DFT results

MACE-MPA-0 (machine-learned potential) gives C1 In2 Te1 (No. 160) ((0001) plane strained biaxially by -2%) a ΔE vs. the undeformed cell of 5.954 meV per atom and a mean in-plane stress σ$_∥$ (positive = tensile) of -1.942 GPa.

optB86b-vdW predicts that Bi2 Ga1 Tl1 (No. 123) ((001) plane strained biaxially by +1%) has a calculated E$_g$ of 0.00 eV.

DFT-PBEsol predicts that Al1 Co1 Cu1 (No. 216) (remark: doubtful) has a near-Fermi-level density of states (DOS, window half-width ≈ 0.2 eV) of 0.981 states/eV per atom and a max. atomic spin moment m$_s$ of 0.644 μB.

LAK predicts that Ba1 O6 Pb1 Ru2 (No. 132) (remark: doubtful: it includes the strain energy of another functional's geometry) has a formation enthalpy of -1.69 eV atom⁻¹.

rSCAN gives Rh a cell volume per atom of 13.7 Å³/atom. When it is measured, the volume is 13.75 Å³/atom (diffraction).

MACE-MPA-0 (machine-learned potential) predicts that Mn2 Ni1 O6 Sn1 (No. 146) ((0001) plane strained biaxially by +1.5%) has a ΔE vs. the undeformed cell of 4.959 meV per atom and a mean in-plane stress σ$_∥$ (positive = tensile) of 4.724 GPa.

DFT-PBEsol predicts that Hf2GeO6 (P-3m1) has a cell volume per atom of 10.1 Å³/atom.

r2SCAN+D3(BJ) predicts that MoSTe (P63mc) has a cell volume per atom of 21.1 Å³/atom.

DFT-PBE gives B2 Fe1 Ni1 (No. 31) (uniaxial [100] strain of +1.5%, laterally clamped) (remark: doubtful) a near-Fermi-level density of states (DOS, window half-width ≈ 0.2 eV) of 0.327 states/eV per atom.

revTPSS predicts that Ag2 As1 Bi1 S4 (No. 12) (remark: doubtful: the gap is so narrow that the bands may be crossed or inverted) has a calculated E$_g$ of 0.13 eV.

MACE-MPA-0 (machine-learned potential) gives Ni2GeSi (Pmm2) (-1.5% uniaxial strain along [100]) a cell volume per atom of 12.3 Å³/atom.

PET-OMat-S (machine-learned potential) gives InScN2 (P3m1) a lowest zone-center optical phonon frequency (negative if imaginary) of 121.3 cm-1.

DFT-PBE predicts that Co1 Ni2 Si6 (No. 139) ((110) plane strained biaxially by +1%) has a near-Fermi-level density of states (DOS, window half-width ≈ 0.2 eV) of 0.170 states/eV per atom, a ΔE vs. the undeformed cell of 1.541 meV per atom and a mean in-plane stress σ$_∥$ (positive = tensile) of 1.858 GPa.

PBE+D3 predicts that Mg3Hg5S7Se (P3m1) (remark: doubtful: it includes the strain energy of another functional's geometry) has a formation enthalpy of -0.66 eV atom⁻¹.

DFT (LDA) gives Ge3 P8 Si3 (No. 6) a formation enthalpy of 0.16 eV atom⁻¹.

DFT-PBE gives Al1 N5 Nb1 W3 (No. 156) a cell volume per atom of 10.2 Å³/atom.

DFT-r2SCAN gives Cs1 Li1 Mn1 O3 (No. 63) a max. atomic spin moment m$_s$ of 2.710 μB.

DFT-r2SCAN gives Ta3VO8 (P2/m) (+2% biaxial strain in the (001) plane, other dimensions held) (remark: doubtful) a ΔE vs. the undeformed cell of 10.18 meV per atom.

DFT-r2SCAN predicts that FeF2 (P42/mnm) has a calculated min. direct gap of 1.248 eV.

PBE+D3(BJ) gives Br1 Cl1 O1 V1 (No. 44) a density ρ of 3.877 g cm⁻³, a ⟨d$_{NN}$⟩ of 2.133 angstrom, an a-axis lattice constant of 3.547 angstrom, a b of 3.598 angstrom, a unit cell dimension c of 12.23 angstrom and a ⟨d⟩ from the O site to its 2 NNs of 1.799 angstrom.

SevenNet-0 (machine-learned potential) predicts that Ca1 Cu1 P1 (No. 194) has a cell volume per atom of 18.6 Å³/atom.

DFT-PBEsol predicts that Ga5AlP6 (C222) (+1.2% biaxial strain in the (001) plane) has a directional harmonic mean hole mass ⟨1/m$_h$*⟩⁻¹ of 0.234 m_0, a ΔE vs. the undeformed cell of 2.446 meV per atom and a mean in-plane stress σ$_∥$ (positive = tensile) of 1.594 GPa.

PET-MAD-S 1.6 (machine-learned potential) predicts that Nb3Mo3PtAl (Pmm2) (-2% uniaxial strain along [100]) has a cell volume per atom of 16.1 Å³/atom.

DFT (LDA) predicts that Mo1 Re1 Se4 (No. 187) has a near-Fermi-level density of states (DOS, window half-width ≈ 0.2 eV) of 0.608 states/eV per atom.